Crystal & Symmetry & Case & Functional & Mean atomic volume [A^3/atom] & measured \\
\hline
Pb₂SnSTeSe & Cm, No. 8 & - & optPBE-vdW & 30.9 & - \\
lead(II) tungstate & I4₁/amd, No. 141 & - & HSE & 17.6 & PbWO4 (I41/a): volume 14.99 Å³/atom (290 K, diffraction) \\
Ba₃GeAlSn₂ & Imm2, No. 44 & uniaxial strain ε = -3% along [100] & HISS & 34.2 & - \\
calcium scandium oxide & Pnma, No. 62 & pressure: 10 GPa & PET-MAD-S 1.6 (machine-learned potential) & 11.0 & CaSc2O4 (Pnma) at ambient pressure: volume 12.20 Å³/atom (diffraction) \\